DFT results

PBE run on GaAlPSb [Pmm2] finished: m_e* = 0.16 mₑ
PET-OMAD-S (machine-learned potential) run on perovskite-type YRh3B finished: longitudinal wave speed c_L in a polycrystal = 5.614 km/s, transverse wave speed c_T in a polycrystalline solid = 2.980 km/s, θ_D from the mean sound velocity = 409.0 K
r²SCAN run on L12 Pt3Sn [Pm-3m], (001)-plane biaxial strain: +2% finished: mass density = 17.67 g/cm3, mean distance to the closest neighbouring atom = 2.840 Å, min. Sn–1NN distance = 2.840 Å, d_max from Sn to its first coordination shell = 2.903 Å, ε_⊥ (normal to the (001) plane) = -2.505 %
SCAN run on RbN3 [P4/mmm] finished: m_e* = 0.63 mₑ
AM05 run on CaCP2 [R-3m] finished: volume = 27 Å³ per atom
PBEsol run on rocksalt BaSe [Fm-3m], -0.5% uniaxial strain parallel to [110] finished: volume = 35 Å³ per atom [experiment: unstrained BaSe (Fm-3m): volume = 35.94 Å³/atom (diffraction)]
PBEsol run on RbN2 [I4/mmm] finished: ΔE_f = -0.2 eV atom⁻¹
PET-MAD-S 1.6 (machine-learned potential) run on Tl2InGaSe4 [I-42m] finished: bulk elastic modulus = 28 GPa
WC run on AlB2-type ScB2 finished: electronic DOS in a window of about ±0.2 eV centered on the Fermi energy = 0.308 states/eV per atom, average electron speed at the Fermi level = 6.022 10⁵ m/s
HSE06@PBE run on Mg2ZnO3 [I4/mmm], +2.25% biaxial strain in the (001) plane finished: theoretical energy band gap = 4.3 eV
r²SCAN run on B2 RhAl [Pm-3m], -0.5% uniaxial strain along [111] finished: electronic DOS in a window of about ±0.2 eV centered on the Fermi energy = 0.235 states/eV per atom, average electron speed at the Fermi level = 5.656 10⁵ m/s, direction-averaged Drude plasma frequency = 4.976 eV, basal-plane Drude plasma energy ħω_p = 4.982 eV, bare c-axis plasma frequency ω_p,c = 4.965 eV, product of resistivity and electron mean free path, averaged over directions = 17.28 10⁻¹⁶ Ω m²
r²SCAN run on YAu [Pm-3m], cell parameters taken from YCu finished: electronic DOS in a window of about ±0.2 eV centered on the Fermi energy = 0.515 states/eV per atom, average electron speed at the Fermi level = 7.000 10⁵ m/s, arithmetic mean of the Voigt and Reuss shear moduli = 41.97 GPa, E_Hill = 115.0 GPa, C11 = 186.6 GPa, C12 = 126.8 GPa
LDA run on wurtzite AlN, biaxially strained by +2% in the (0001) plane, cell otherwise fixed finished: m_e* = 0.31 mₑ
GFN1-xTB (tight binding) run on RuO2 [P42/mnm], +2% biaxial strain in the (001) plane finished: volume = 11 Å³ per atom [experiment: unstrained RuO2 (P42/mnm): volume = 10.46 Å³/atom (diffraction)]
GW (G₀W₀@PBE) run on α-NaAlO2 [R-3m] finished: theoretical lowest direct bandgap = 7.654 eV
RPBE run on Al2NP [R-3m] finished: volume = 12 Å³ per atom